[GGA-PBEsol] Th2SbO2I (P4mm): lowest optical phonon at the zone centre (negative if imaginary) = 78.69 cm⁻¹
[PET-OMat-S (machine-learned potential)] Te2V2O9 (Fdd2, #43), +1.5% isotropic strain within the (001) plane: volume = 14.4 Å³/atom [experimental value: unstrained Te2V2O9 (Fdd2): volume = 13.21 Å³/atom (diffraction)]
[SCAN] InSbPAs (Pmm2, #25), lattice fixed to that of InGaPAs: density of states within about 0.2 eV of the Fermi level = 0.442 states/eV per atom
[LDA] rocksalt lead(II) selenide, +0.8% isotropic strain within the (110) plane: volume = 27.3 Å³/atom [experimental value: unstrained PbSe (Fm-3m): volume = 28.67 Å³/atom (298 K, diffraction)]